First-principles data

At the DFT-PBE level, CdCuSn2O6 in R3 (remark: doubtful: the cell is unstable against strain in DFT) shows an elastic constant C11 of 202.4 GPa, an elastic constant C12 of 166.8 GPa, an elastic constant C13 of 81.25 GPa, an elastic constant C33 of 161.8 GPa and an elastic constant C44 of -55.06 GPa.
At the PET-MAD-S 1.6 (machine-learned potential) level, Zn2Au in Fm-3m (cell parameters taken from AuAl2) shows an elastic constant C11 of 86.56 GPa, an elastic constant C12 of 86.72 GPa and an elastic constant C44 of -7.68 GPa.
According to optB88-vdW, β-Ti (remark: doubtful: the cell is unstable against strain in DFT) has an elastic constant C11 of 98.19 GPa, an elastic constant C12 of 114.9 GPa and an elastic constant C44 of 33.63 GPa.
According to PET-OMat-S (machine-learned potential), HfSi4C5 in P3m1 has an elastic constant C11 of 331.4 GPa, an elastic constant C12 of 138.2 GPa, an elastic constant C13 of 71.42 GPa, an elastic constant C33 of 439.1 GPa and an elastic constant C44 of -689.3 GPa.
According to PET-OMAD-S (machine-learned potential), BiCuRhLi in F-43m has an elastic constant C11 of 89.71 GPa, an elastic constant C12 of 106.5 GPa and an elastic constant C44 of 28.82 GPa.
Experiment gives unstrained HgSe (F-43m) a C11 of 69 GPa (0 K, 10 MHz ultrasonic pulse-echo), a C12 of 44 GPa (300 K) and a C44 of 22.7 GPa (ultrasonic wave velocities). At the SevenNet-0 (machine-learned potential) level, HgSe in F-43m (cell parameters taken from HgS) shows an elastic constant C11 of 78.35 GPa, an elastic constant C12 of 78.56 GPa and an elastic constant C44 of 3.06 GPa.
According to DFT-PBE, HfSnZr2O8 in I-42m (remark: doubtful: the cell is unstable against strain in DFT) has an elastic constant C11 of 398.7 GPa, an elastic constant C12 of 129.0 GPa, an elastic constant C13 of 78.60 GPa, an elastic constant C33 of 259.6 GPa and an elastic constant C44 of 21.86 GPa.
At the DFT-PBE level, ordered K0.5Li0.5NbO3 in R3 (remark: doubtful) shows an elastic constant C11 of 184.3 GPa, an elastic constant C12 of 74.41 GPa, an elastic constant C13 of 43.98 GPa, an elastic constant C33 of 171.8 GPa and an elastic constant C44 of -52.22 GPa.
In experiments on CdAu (Pm-3m), the C11 is 90.3 GPa (bcc, single crystal, ordered), the C12 is 82.9 GPa (bcc, ordered, single crystal) and the C44 is 43.9 GPa (bcc, single crystal, ordered). According to SevenNet-l3i5 (machine-learned potential), CsCl-type CdAu has an elastic constant C11 of 78.20 GPa, an elastic constant C12 of 90.79 GPa and an elastic constant C44 of 11.48 GPa.
At the SevenNet-0 (machine-learned potential) level, Li2K2OI2 in I4/mmm shows an elastic constant C11 of 20.65 GPa, an elastic constant C12 of 2.02 GPa, an elastic constant C13 of 12.45 GPa, an elastic constant C33 of 50.86 GPa and an elastic constant C44 of -5.36 GPa.
According to MACE-MPA-0 (machine-learned potential), NbZrO4 in P-4m2 has an elastic constant C11 of 314.8 GPa, an elastic constant C12 of 225.0 GPa, an elastic constant C13 of 83.54 GPa, an elastic constant C33 of 280.8 GPa and an elastic constant C44 of -36.11 GPa.
At the DFT (LDA) level, SnAsBr in P3m1 (remark: doubtful: the cell is unstable against strain in DFT) shows an elastic constant C11 of 64.87 GPa, an elastic constant C12 of 44.21 GPa, an elastic constant C13 of 24.24 GPa, an elastic constant C33 of 35.48 GPa and an elastic constant C44 of -14.02 GPa.
At the PET-OMat-S (machine-learned potential) level, AlYP2 in P3m1 shows an elastic constant C11 of 81.59 GPa, an elastic constant C12 of 40.20 GPa, an elastic constant C13 of 48.90 GPa, an elastic constant C33 of 106.0 GPa and an elastic constant C44 of -5.93 GPa.
At the PET-OMAD-S+D3(BJ) (machine-learned potential) level, GaYP2 in P-4m2 shows an elastic constant C11 of 109.9 GPa, an elastic constant C12 of 28.63 GPa, an elastic constant C13 of 62.05 GPa, an elastic constant C33 of 116.3 GPa and an elastic constant C44 of -33.56 GPa.
At the SevenNet-l3i5 (machine-learned potential) level, LiK5Se3 in P-62m shows an elastic constant C11 of 34.81 GPa, an elastic constant C12 of 26.55 GPa, an elastic constant C13 of 2.15 GPa, an elastic constant C33 of 41.97 GPa and an elastic constant C44 of -1.19 GPa.
At the MACE-MPA-0 (machine-learned potential) level, Zn4SnO5 in R3m shows an elastic constant C11 of 128.1 GPa, an elastic constant C12 of 108.8 GPa, an elastic constant C13 of 56.60 GPa, an elastic constant C33 of 180.3 GPa and an elastic constant C44 of -38.83 GPa.